Computed values

compound	space group	theory	incompressibility [GPa]	experiment
MgZnSeS	P3m1, No. 156	r2SCAN+rVV10	64	-
Cd2ZnSe3	Cmc21	r²SCAN	56	-
aluminum vanadium oxide AlV3O9	C2/c, No. 15	r2SCAN+U	49	-
CuAu-I ordered InGaAs2	P-4m2, No. 115	r2SCAN+rVV10	66	-
Ti4CuN2	Cmcm	r²SCAN	205	-
SrZr(BO3)2	R-3	r²SCAN	110	-
titanium oxide Ti4O5	I4/m, No. 87	r2SCAN+U	180	-
barium strontium oxide Ba2SrO3	P-3m1, No. 164	r2SCAN+rVV10	84	-
SrIr4B4	P42/n	r²SCAN	230	-
Zn3SeS2	Cc, No. 9	r²SCAN	74	-
neodymium manganese silicide NdMnSi2	Cmcm, No. 63	r²SCAN	85	-
aluminum zirconium nitride Al2Zr5N3	R-3m, No. 166	r²SCAN	166	-
Ta6W3Mo intermetallic	P2_1/m, No. 11	r²SCAN	241	-
epsilon-TaN	P-62m, No. 189	r²SCAN	327	bulk modulus 288 GPa (powder, synchrotron X-ray diffraction in a diamond anvil cell)
magnesium titanium oxide MgTi2O4	I4_1/a, No. 88	r2SCAN+U	163	-
rutile TaO2	P42/mnm	r²SCAN	274	-
BaVOF4	Fdd2, No. 43	r2SCAN+U	53	-
strontium iron aluminum oxide Sr2FeAlO6	Fm-3m, No. 225	r2SCAN+U	162	-
YFeW2O8	P-1	r2SCAN+U	138	-
beta-GaO(OH)	-	r2SCAN+rVV10	163	-
scandium cobalt germanide Sc3Co2Ge3	Cmcm, No. 63	r²SCAN	115	-
scandium vanadium oxide ScVO3	Ibca, No. 73	r2SCAN+U+rVV10	199	-
silver indium iodide AgInI4	I-4, No. 82	r2SCAN+rVV10	12	-
Sr2NBr	R-3m, No. 166	r²SCAN	50	-